Simulation summary

Within r²SCAN, CsRbPtAs₂ (space group #63) is found to have a volume of 33 Å³/atom.

Within r²SCAN, Ni3Zn2Si (space group P-3m1) is found to have a volume of 11 Å³/atom.

Within r²SCANh, NaYS₂ (space group #166) is found to have a volume of 23 Å³/atom. Experiment gives it a volume of 22.49 Å³/atom (302 K, diffraction).

KAgO (space group #194) was studied in r²SCAN, where its volume equals 19 Å³/atom. Experimentally, KAgO (I-4m2) has a volume of 22.34 Å³/atom (diffraction).

Y₂CAs (space group #122) was studied in r²SCAN, where its volume equals 19 Å³/atom.

CaSn₂BrCl₅ (space group #38) was studied in r²SCAN+rVV10, where its volume equals 25 Å³/atom.

Within r²SCAN+rVV10, RbNb₃S₆ (space group #189) is found to have a volume of 25 Å³/atom.

Within r²SCAN, Sr₃TlSn₃Bi (space group #6) is found to have a volume of 33 Å³/atom.

Within r²SCAN, La3Pt3Bi4 (space group I-43d) is found to have a volume of 27 Å³/atom.

P₃BrCl₁₄ (space group #87) was studied in r²SCAN+rVV10, where its volume equals 25 Å³/atom.

WOs2B6 (space group P63/mmc) was studied in GGA-PBE, where its volume equals 9 Å³/atom.

HfIr₂Be₃ (space group #191) was studied in GGA-PBE, where its volume equals 13 Å³/atom.

Within vdW-DF-cx, BiAsP₂Se₆ (space group #1) is found to have a volume of 25 Å³/atom.

Within r²SCAN+rVV10, NiCo3O3F2 (space group P3m1) is found to have a volume of 10 Å³/atom.

Within r²SCAN+U, Ba₂FeMoO₆ (space group #139) is found to have a volume of 14 Å³/atom. In experiments on Ba2FeMoO6 (Fm-3m), the volume is 13.13 Å³/atom (diffraction).

Within r²SCAN, Ba₃Sr₄O₇ (space group #71) is found to have a volume of 19 Å³/atom.

Within r²SCAN+U, CaFeO₃ (space group #167) is found to have a volume of 11 Å³/atom.

NaLaTi₂O₆ (space group #155) was studied in r²SCAN, where its volume equals 12 Å³/atom.

CeU₂O₆ (space group #156) was studied in r²SCAN+U, where its volume equals 14 Å³/atom.

Cs₁₀Pd₃Pt₂ (space group #71) was studied in GGA-PBE, where its volume equals 49 Å³/atom.

Within r²SCAN, CsBiTa2O7 (space group Amm2) is found to have a volume of 16 Å³/atom.

Within r²SCAN+U, Cs₂PbMnCl₆ (space group #225) is found to have a volume of 31 Å³/atom.

Within r²SCAN, RbCuO (space group #139) is found to have a volume of 22 Å³/atom. When it is measured, the volume is 22.04 Å³/atom (diffraction).

Li₃TaS₄ (space group #215) was studied in r²SCAN, where its volume equals 28 Å³/atom.